DFT results

At the PET-OMat-S (machine-learned potential) level, Fe3Ru3Nd2Si4 [No. 10] shows a lowest optical phonon frequency at Γ (imaginary shown as negative) of 22.65 cm^-1.

According to LDA (VWN), VMoTi2Si4 [No. 25] (+3% biaxial strain in the (010) plane) has a density of states N(E) averaged over approximately EF ± 0.2 eV of 0.735 states/eV per atom.

At the PET-OMat-S+D3(BJ) (machine-learned potential) level, Ga6In2Se5S3 [No. 156] (-1.5% biaxial strain in the (0001) plane) shows a strain energy Es of 3.847 meV per atom and an avg. in-plane stress (+ = tension) of -1.713 GPa.

At the PBEsol level, Cd7Si [P4/mmm] shows a cell volume per atom of 20.5 A^3/atom.

At the PET-OMAD-S (machine-learned potential) level, Ir3Zr2Li3B [No. 160] (remark: without LO-TO splitting) shows a highest optical phonon frequency at Γ of 660 cm^-1.

According to GFN1-xTB (tight binding), hcp titanium has a cell volume per atom of 18.3 A^3/atom. When it is measured, the volume is 17.66 Å³/atom (diffraction).

At the PBE level, tantalum arsenide [No. 194] shows a density of states N(E) averaged over approximately EF ± 0.2 eV of 0.309 states/eV per atom, a mean magnitude of the group velocity on the Fermi surface of 3.484 10⁵ m/s, an isotropic shear modulus μ (Hill approximation) of 101.2 GPa, a Young's modulus E in the Hill approximation of 253.9 GPa, an E − E(I41md) of 82.44 meV per atom and a Poisson's ratio (Voigt–Reuss–Hill average) of 0.254.

According to PW91, Nb3HfN4 [No. 8] has a density of states N(E) averaged over approximately EF ± 0.4 eV of 0.319 states/eV per atom.

According to PET-MAD-S 1.6 (machine-learned potential), Au3Ag3Sb2 [Pmm2] (remark: doubtful: it relaxed to a cell whose proportions differ from the given one's by over 8%; without LO-TO splitting) has a highest optical phonon frequency at Γ of 149 cm^-1.

At the PET-OMat-S (machine-learned potential) level, Al5Ag3 [No. 38] shows an E_form of -0.04 eV atom⁻¹.

At the PBEsol level, TaNO [C2/m] (-1% uniaxial strain along [010]) shows a harmonic mean of the directional hole effective masses of 1.044 m_0, a strain energy Es of 1.343 meV per atom and a σ_uniaxial (tensile > 0) of -3.003 GPa.

According to PBEsol, CuIn5Se8 [P-42m] (+2% biaxial strain in the (001) plane) has a cell volume per atom of 27.5 A^3/atom.

At the PBE level, NiRuGe4 [No. 166] shows a density of states N(E) averaged over approximately EF ± 0.2 eV of 0.473 states/eV per atom.

At the LDA level, Sn2CdPb3S6 [No. 65] shows a density of states N(E) averaged over approximately EF ± 0.4 eV of 0.051 states/eV per atom.

According to PBEsol, PbTlLi2 [No. 225] (on the lattice of Li2CdPb) has a polycrystalline P-wave velocity of 3.067 km s⁻¹, an aggregate shear-wave velocity VS of 1.599 km s⁻¹ and an elastic Debye temperature θD of 199.2 K.

According to PBE, SbFeO3 [No. 160] (+0.75% uniaxial strain along [0001]) has a cell volume per atom of 13.6 A^3/atom.

According to PET-MAD-S 1.6 (machine-learned potential), a sheet of BiSb3Se2Te4 (-0.5% uniaxial strain along a shortest lattice vector) has a strain energy Es of 0.123 meV per atom and a uniaxial stress (tension positive) of -0.252 N/m.

At the PBE+D3(BJ) level, LiSbBr4 [R-3m] shows a calculated density of 4.701 g cm⁻³, a nearest-neighbor distance averaged over all atoms of 2.832 Å, a unit-cell parameter a of 4.103 Å, a cell parameter along the c axis of 32.58 Å and a ⟨d⟩ from the Sb site to its 6 NNs of 2.899 Å.

According to rev-vdW-DF2, MoSeTe [No. 186] (+1% biaxial strain in the (0001) plane) has a strain energy Es of 2.313 meV per atom and an avg. in-plane stress (+ = tension) of 1.698 GPa.

According to PBE+D4, Hg2PCl [No. 156] has a cell volume per atom of 28.7 A^3/atom.

At the rev-vdW-DF2 level, Janus SnSSe [P3m1] shows an isotropic shear modulus μ (Hill approximation) of 19.64 GPa, a Young's modulus E in the Hill approximation of 49.20 GPa, an elastic stiffness coefficient c11 of 108.0 GPa, an elastic stiffness coefficient c12 of 30.01 GPa and an elastic stiffness coefficient c13 of 14.97 GPa.

At the PET-OMat-S (machine-learned potential) level, V2Ta5C6Si [No. 160] (+2% biaxial strain in the (0001) plane) shows a cell volume per atom of 11.7 A^3/atom.

At the LDA level, Sn8CaBa7O24 [No. 221] (remark: doubtful: it includes the strain energy of another functional's geometry) shows an E_form of -2.65 eV atom⁻¹.

At the PBEsol+D3(BJ) level, AlGa6InN8 [No. 8] (+1.5% uniaxial strain along [100]) shows an electron effective mass of 0.16 m_0.

According to PBEsol, cubic perovskite lead metastannate has a calculated density of 9.232 g cm⁻³, a nearest-neighbor distance averaged over all atoms of 2.202 Å, a unit-cell parameter a of 4.067 Å and a ⟨d⟩ from the Sn site to its 6 NNs of 2.033 Å. In the lab, PbSnO3 (phase not stated) shows a density of 8.1 g/cm³.

At the MACE-MPA-0 (machine-learned potential) level, BST50 [No. 38] shows an E_form of -3.26 eV atom⁻¹.

According to PBEsol, zirconium silicate [No. 216] has an isotropic shear modulus μ (Hill approximation) of 19.99 GPa, a Young's modulus E in the Hill approximation of 56.46 GPa, an elastic stiffness coefficient c11 of 125.3 GPa, an elastic stiffness coefficient c12 of 98.57 GPa and an elastic stiffness coefficient c44 of 26.20 GPa. When ZrSiO4 (phase not stated) is measured, the Young's modulus is 195 GPa (298 K). When ZrSiO4 (zircon, I41/amd) is measured, the shear modulus is 98.5 GPa (293 K, resonant ultrasound spectroscopy).

According to HSE06@PBE, Ga4CaO7 [No. 15] (-2% biaxial strain in the (001) plane) has a calculated VBM–CBM gap of 4.31 eV.

According to PW91, Mg3PAs [Pmm2] (+3% biaxial strain in the (001) plane) has a calculated min. direct gap of 0.991 eV.

According to PBEsol, beta-yttrium disilicate has an elastic Debye temperature θD of 544.6 K.

According to MACE-MPA-0 (machine-learned potential), Ga4C [No. 215] (remark: doubtful: it includes the strain energy of another functional's geometry) has an E_form of 0.43 eV atom⁻¹.

According to r2SCAN, Sn3HfO8 [No. 111] has a harmonic mean of the directional hole effective masses of 1.309 m_0.